Calculated properties

| crystal | space group | case | method | remark | result | measured |
|---|---|---|---|---|---|---|
| Cu2Se | Pn-3m | - | PBE+U | doubtful | harmonic mean of the directional hole effective masses 2.683 m₀ | Cu2Se (α, Fm-3m): hole mass = 0.5 m_e |
| hexagonal AlBNP | P-6m2 | at the lattice parameters of GaBNP | mBJ | - | harmonic mean of the directional hole effective masses 0.348 m₀ | - |
| PbFCl-type LaOI | P4/nmm | - | r2SCAN | doubtful | harmonic mean of the directional hole effective masses 0.816 m₀ | - |
| TlAsF6 | R-3 | - | PBEsol | - | harmonic mean of the directional hole effective masses 2.685 m₀ | - |
| wurtzite AlSb | - | - | LDA | - | harmonic mean of the directional hole effective masses 0.193 m₀; arithmetic mean of the Voigt and Reuss shear moduli 31.49 GPa; polycrystalline Young's modulus (Hill) 79.65 GPa; C11 102.8 GPa; C12 37.65 GPa | AlSb (F-43m): shear modulus = 31.9 GPa, Young's modulus = 83 GPa (polycrystal, 298 K); AlSb (zincblende, F-43m): hole mass = 0.4 m_e (300 K) |
| trigonal MgCdZnO3 | P-3m1 | P-3m1-ordered, unlike-pair fraction 33% | PBEsol | - | harmonic mean of the directional hole effective masses 1.154 m₀; arithmetic mean of the Voigt and Reuss shear moduli 66.72 GPa; polycrystalline Young's modulus (Hill) 175.9 GPa; highest phonon frequency at q = 0 for the cell used in the calculation 585.6 1/cm; energy relative to the ordered P3m1 structure 0.082 meV/atom | - |
| ilmenite MgSnO3 | - | under 2.5 GPa | TASK | - | harmonic mean of the directional hole effective masses 1.886 m₀ | - |
| O3-NaRhO2 | R-3m | -1.5% biaxial strain in the (0001) plane | PBEsol | doubtful | harmonic mean of the directional hole effective masses 3.986 m₀ | - |
| ilmenite-type MnTiO3 | - | - | PBEsol | - | harmonic mean of the directional hole effective masses 2.292 m₀; largest local magnetic moment (spin contribution) 4.228 μ_B | ordered moment = 4.55 μB (trigonal, for Mn, 4.2 K) |
| nitratine (NaNO3) | R-3c | at 4 GPa | PBEsol | doubtful | harmonic mean of the directional hole effective masses 6.377 m₀ | - |
| clinopyroxene CaMgSi2O6 | - | biaxially strained by -1% in the (001) plane | r2SCAN | - | harmonic mean of the directional hole effective masses 2.290 m₀; E_strain 2.036 meV/atom; mean in-plane stress σ∥ (positive = tensile) -2.676 GPa | - |
| cubic Pb2ZrTiO6 | Fm-3m | - | PBE | - | harmonic mean of the directional hole effective masses 0.475 m₀ | - |
| Ag2TiWO6 | R3 | - | PBE | doubtful | harmonic mean of the directional hole effective masses 1.869 m₀ | - |
| trigonal TiO2 | P3221 | - | PBEsol | doubtful | harmonic mean of the directional hole effective masses 1.681 m₀ | TiO2 (anatase, I41/amd): hole mass = 0.8 m_e |
| trigonal LaScO3 | P3m1 | - | r2SCAN | - | harmonic mean of the directional hole effective masses 1.984 m₀ | - |
| La4Y2O9 | C2/m | - | LAK | - | harmonic mean of the directional hole effective masses 1.912 m₀ | - |
| CdSSe4 | Pmn21 | - | PBEsol+D3 | - | harmonic mean of the directional hole effective masses 0.536 m₀ | - |
| rhombohedral Cs4HgP2 | R-3m | - | LDA | - | harmonic mean of the directional hole effective masses 1.024 m₀ | - |
| monoclinic AuAsP2O7 | C2 | - | PBE | - | harmonic mean of the directional hole effective masses 2.288 m₀ | - |
| HfZrO4 | P21/m | - | r2SCAN | doubtful | harmonic mean of the directional hole effective masses 1.628 m₀ | - |
| monoclinic Ba2LaNbO6 | C2/m | biaxially strained by -3.6% in the (001) plane | PBE | - | harmonic mean of the directional hole effective masses 2.250 m₀; E_strain 23.31 meV/atom; mean in-plane stress σ∥ (positive = tensile) -6.470 GPa | - |
| monoclinic Ga3AlO6 | Cm | uniaxially strained by +1.6% along [010] | PBEsol+D3 | doubtful | harmonic mean of the directional hole effective masses 3.711 m₀ | - |
| monoclinic Si2CO6 | C2 | biaxially strained by -1.5% in the (001) plane | GLLB-SC | - | harmonic mean of the directional hole effective masses 3.776 m₀ | - |
| NaLiS2 | P63/mmc | - | RPBE | doubtful: the differences between the cells may be largely numerical noise or rounding | harmonic mean of the directional hole effective masses 0.809 m₀ | - |